First-principles data

Crystal  Symmetry  System  experiment  Functional  Remark  Result
ThCoGa4  Cmcm, #63  (110) facet, d_slab = 8.0 Å  -  MACE-MPA-0 (machine-learned potential)  -  surface energy 1.2 J/m2
BaSi2  P4332  -  BaSi2 (Pnma): longitudinal speed of sound = 4.1 km/s (measured sound velocity), Debye temperature = 260 K  PET-MAD-S 1.6 (machine-learned potential)  -  longitudinal speed of sound in a polycrystal 4.758 km/s; transverse speed of sound in a polycrystal 2.764 km/s; elastic Debye temperature 310.9 K
CaB6  Pm-3m, #221  (110) facet, d_slab = 14.6 Å  CaB6 (Pm-3m): work function = 2.9 eV (thermionic emission)  HSE  -  work function 5.0 eV
NaLi7F8  Fm-3m, #225  -  -  GGA-PBE  doubtful  hole mass (harmonic mean over directions) 2.510 m_e